Simulation summary

PET-OMat-S (machine-learned potential) predicts that SbFeNi2O6 [R3] (+1% (0001) biaxial strain) has a cell volume per atom of 11.0 Å^3/atom.
GGA-PBE predicts that ordered Sr0.5Ca0.5TiO3 [I-42m] (-1.5% (001) biaxial strain) has a cell volume per atom of 11.6 Å^3/atom.
GFN1-xTB (tight binding) gives TiS3 (titanium trisulphide) [P2_1/m] (remark: doubtful) a cell volume per atom of 16.2 Å^3/atom. Experimentally, it has a volume of 18.12 Å³/atom (293 K, diffraction).
r²SCAN gives t-lanthanum orthoniobate (+1.5% (001) biaxial strain) a cell volume per atom of 14.4 Å^3/atom. In the lab, unstrained LaNbO4 (C2/c) shows a volume of 13.95 Å³/atom (diffraction).
GGA-PBEsol predicts that C15 CaAl2 [Fd-3m] has a cell volume per atom of 20.9 Å^3/atom. Measurements on it find a volume of 21.49 Å³/atom (diffraction).
DFT-LDA gives ZrN (zirconium(III) nitride) [P6_3/mmc] (+3% (0001) biaxial strain) a cell volume per atom of 12.1 Å^3/atom. As measured, unstrained ZrN (Fm-3m) has a volume of 11.99 Å³/atom (diffraction).
GGA-PBE gives wurtzite gallium mononitride (+1.2% (11-20) biaxial strain) a cell volume per atom of 12.4 Å^3/atom. In experiments on unstrained GaN (P63mc), the volume is 11.52 Å³/atom (diffraction).
PET-MAD-S 1.6 (machine-learned potential) gives Hf3TiVN5 [Imm2] (+1% uniaxial strain along [010]) a cell volume per atom of 10.8 Å^3/atom.
SevenNet-l3i5 (machine-learned potential) gives MnCoNi2B4 [Pm] a cell volume per atom of 8.1 Å^3/atom.
GGA-PBEsol predicts that alpha-CsSnI3 [Pm-3m] has a cell volume per atom of 46.6 Å^3/atom. Experiment gives CsSnI3 (Pnma) a volume of 43.59 Å³/atom (300 K, diffraction).
GGA-PBE gives In2GaAlO6 [R3] a cell volume per atom of 11.2 Å^3/atom.
GGA-PBE gives Al3PAs2 [Cc] a cell volume per atom of 22.6 Å^3/atom.
GGA-PBE gives HfMo2C2Si [P3m1] a cell volume per atom of 13.1 Å^3/atom.
GGA-PBEsol predicts that ordered NaIn0.5Ga0.5 [F-43m] has a cell volume per atom of 22.2 Å^3/atom.
DFT-LDA predicts that ordered In0.5Al0.5P0.5Sb0.5 [Pmm2] (-3% axial strain in the [001] direction) has a cell volume per atom of 26.1 Å^3/atom.
RPBE gives CuAu-ordered Ga2PAs [P-4m2] a cell volume per atom of 23.2 Å^3/atom.